Calculated properties

wurtzite ZnTe (space group No. 186) was studied in r²SCAN+rVV10 (remark: without LO-TO splitting), where its highest phonon wavenumber at q = 0 (without LO–TO splitting) equals 182 1/cm. Experiment gives ZnTe (F-43m) a highest zone-centre phonon of 176.8 cm⁻¹ (inelastic neutron scattering at room temperature).

Within r²SCAN+rVV10, cesium gallium sulfide (CsGaS3) (space group No. 14) is found to have a root-mean-square displacement of Cs along one axis at 0 K of 0.054 Å, a root-mean-square displacement of Ga along one axis at 0 K of 0.048 Å and a root-mean-square displacement of S along one axis at 0 K of 0.061 Å.